Sn3AlC3N [Pm] by GGA-PBEsol -> atomic volume 14.7 Å3/atom
Si4GeSn3 [R3m], +1% isotropic strain within the (0001) plane by GGA-PBEsol -> atomic volume 25.7 Å3/atom
Zn2MgSe3 [P31m] by PET-OMAD-S+D3(BJ) (machine-learned potential) -> atomic volume 22.8 Å3/atom
Pt4Au [I4/m] by r²SCAN+D3(BJ) -> atomic volume 15.5 Å3/atom
CrIr2 [C2/m] by r2SCAN meta-GGA -> atomic volume 13.7 Å3/atom
GaAuI4 [I-4] by MACE-MPA-0 (machine-learned potential) (remark: doubtful: it relaxed to a cell whose proportions differ from the given one's by over 8%) -> atomic volume 44.5 Å3/atom
Zn2Mg2S3Te [Amm2], pressurized to 1 GPa by PET-OMat-S (machine-learned potential) -> atomic volume 23.6 Å3/atom
GaAgPt2 [P4/mmm] by HSE06 hybrid DFT -> atomic volume 15.4 Å3/atom
TaRuAgCu [Pmmm] by GGA-PBEsol -> atomic volume 14.6 Å3/atom
Ga2BaGe2 [I4/mmm] by DFT-LDA -> atomic volume 22.0 Å3/atom
SnGe2SeTeS [Cm] by HISS (remark: doubtful: it relaxed to a cell whose proportions differ from the given one's by over 8%) -> atomic volume 26.2 Å3/atom
Ga3Al2Bi4Sb [P1] by HSE06 hybrid DFT -> atomic volume 31.4 Å3/atom
SnPtCuSc [F-43m] by OFR2 -> atomic volume 16.8 Å3/atom
Zn2Mg3O5 [I4/mmm], pressurized to 12 GPa by PET-OMat-S (machine-learned potential) -> atomic volume 9.2 Å3/atom
lithium niobate-type magnesium titanate by rigid-ion Morse (force field) -> atomic volume 10.3 Å3/atom; vs experiment: MgTiO3 (R-3): volume 10.25 Å³/atom (diffraction)
GaScLi2Te4 [I-4] by MACE-MPA-0 (machine-learned potential) -> atomic volume 32.6 Å3/atom
GaIn3Se2S2 [R3m], pressurized to 1.5 GPa by r²SCAN+rVV10 -> atomic volume 25.4 Å3/atom
BaBi2O4 [C2/m] by r²SCAN+D3(BJ) -> atomic volume 19.1 Å3/atom
TiV2SiC4 [P3m1] by r2SCAN meta-GGA -> atomic volume 11.5 Å3/atom
zinc-blende CdSe [F-43m], -0.8% uniaxial strain along [111] by WC -> atomic volume 28.0 Å3/atom; vs experiment: unstrained CdSe (P63mc): volume 28.05 Å³/atom (diffraction)
Sn4S2SeTe [Cm] by DFT-LDA -> atomic volume 25.6 Å3/atom
ZnK2RbCsP2 [R3m] by PET-OMat-S (machine-learned potential) -> atomic volume 38.6 Å3/atom
BiSbTe2Br2 [Pm] by r²SCAN+D3(BJ) -> atomic volume 34.3 Å3/atom
SnGe [P63mc] by GGA-PBEsol -> atomic volume 28.5 Å3/atom